We ran PET-OMAD-S (machine-learned potential) on InScN2 [Pna21] and found that its bulk elastic modulus is 137 GPa.
When cubic CaTiO3 is calculated with DFT (r2SCAN), the bulk elastic modulus is 195 GPa. Experimentally, CaTiO3 (Pnma) has a bulk modulus of 171 GPa (high-pressure diffraction).
We ran MACE-MPA-0 (machine-learned potential) on MgSn5O6 [Cm] and found that its bulk elastic modulus is 41 GPa.
When LuMg2 [Fd-3m, No. 227] is calculated with MACE-MPA-0 (machine-learned potential), the bulk elastic modulus is 41 GPa.
We ran PBE+D3(BJ) on Janus SnSSe [P3m1] and found that its bulk elastic modulus is 36 GPa.
When Zr2NbWC4 [C2/m, No. 12] is calculated with PET-OMat-S (machine-learned potential), the bulk elastic modulus is 264 GPa.
When RuGa2 [Fddd, No. 70] is calculated with DFT (PBEsol), the bulk elastic modulus is 181 GPa.
When LiFeSb [P4/nmm, No. 129] is calculated with SevenNet-0 (machine-learned potential), the bulk elastic modulus is 66 GPa.
When WMoS2Se2 [P-6m2] is calculated with MACE-MPA-0+D3(BJ) (machine-learned potential), the bulk elastic modulus is 61 GPa.
We ran PET-MAD-S 1.6 (machine-learned potential) on SnAs [Fm-3m] (on the lattice of SnP) and found that its bulk elastic modulus is 111 GPa.
We ran PET-MAD-S 1.6 (machine-learned potential) on Y4GaN5 [R3m] and found that its bulk elastic modulus is 119 GPa.
When HgZnS2 [P3m1] is calculated with PET-OMat-S+D3(BJ) (machine-learned potential), the bulk elastic modulus is 63 GPa.
When GeSc2Te4 [I-4m2, No. 119] is calculated with SevenNet-0 (machine-learned potential), the bulk elastic modulus is 39 GPa.
We ran Stillinger-Weber (force field) on Cd3ZnSe2Te2 [P3m1, No. 156] and found that its bulk elastic modulus is 49 GPa.
When PdCo3Si4 [Pm, No. 6] is calculated with GFN1-xTB (tight binding), the bulk elastic modulus is 162 GPa.
We ran MACE-MPA-0 (machine-learned potential) on ScYAl2O6 [Fm-3m, No. 225] and found that its bulk elastic modulus is 202 GPa.